Simulation summary

Compound; Symmetry; System; Functional; Remark; Result; experiment
Al2Ti; Cmmm; under biaxial strain of +1.5% in the (100) plane; optB86b-vdW; -; average DOS within approximately ±0.2 eV of the Fermi level 0.439 states/eV per atom; -
MnFe4Co2Pd; I4/mmm; -; r²SCAN; -; enthalpy of formation -0.03 eV atom⁻¹; -
ZrTiTe4; P2/m; +1.2% biaxial strain in the (100) plane; r²SCAN+D3(BJ); -; "a 6.555 angstrom; unit-cell edge length b 3.934 angstrom; lattice parameter c 6.818 angstrom; theoretical density 6.134 g/cc; average nearest-neighbor distance 2.814 angstrom; minimum first-shell coordination distance d_min of Zr 2.884 angstrom"; ZrTiTe4 (P2/m): c = 6.55 Å (X-ray diffraction, on the paper's own axes)
Ba4O7SSn2; C2/m; -; HSE06; doubtful; directionally averaged hole effective mass (harmonic mean) 0.989 m_e; -
Al5Ni2RhRu2; R-3m; -; r²SCAN-L; doubtful: it includes the strain energy of another functional's geometry; enthalpy of formation -0.77 eV atom⁻¹; -
A15 trivanadium silicide; -; -; PET-OMat-S (machine-learned potential); -; volume 13.0 Å3/atom; volume = 13.24 Å³/atom (diffraction)
Cr3Ru7; C2/m; -; HSE06; doubtful: it includes the strain energy of another functional's geometry; enthalpy of formation 0.50 eV atom⁻¹; -
Ti8Rh; I4/mmm; at 12 GPa; r²SCAN; -; "a 9.578 angstrom; lattice parameter c 2.978 angstrom; theoretical density 5.905 g/cc; average nearest-neighbor distance 2.666 angstrom; average Rh-site bond length (14 nearest neighbors) 2.854 angstrom"; -
Ba2CaTaO6; C2/m; -; BLYP; -; theoretical energy gap 0.00 eV; -
GeNa2SSe2; Cmc21; -; HSE06; -; "photon energy at which the absorption coefficient reaches 10 μm⁻¹ 3.285 eV; reflectance (589 nm) 14.22 %; 589 nm refractive index 2.211; imaginary part of the refractive index at 589 nm 0.000; 193 nm refractive index 2.476; imaginary part of the refractive index at 193 nm 1.314"; -
bismuth oxyselenide; Immm; lattice parameters set to Bi2O2S values; N12; -; theoretical energy gap 0.58 eV; -
CsNa2SbSe4; I-42m; -; PET-OMat-S (machine-learned potential); -; "elastic stiffness c44 4.76 GPa; Poisson's ratio from the Hill-averaged bulk and shear moduli 0.337; isotropic aggregate VP 2.542 km/s; polycrystalline transverse sound velocity 1.261 km/s; θD^el 128.5 K"; -
Al2MnPt4V; P4mm; -; r²SCAN; -; "average DOS within approximately ±0.4 eV of the Fermi level 0.379 states/eV per atom; largest single-site spin moment (m_max) 3.914 Bohr magnetons"; -
Cs2F6Tc; P-3m1; -; PBEsol; -; theoretical energy gap 0.00 eV; -
Nb3V; Cmcm; -3% strain along the [001] axis, no transverse cell relaxation; PBEsol; -; "average DOS within approximately ±0.2 eV of the Fermi level 1.447 states/eV per atom; elastic strain energy 14.02 meV/atom; uniaxial normal stress (compression negative) -8.681 GPa"; -
VRe7; P4/mmm; -; HSE06; -; incompressibility 380 GPa; -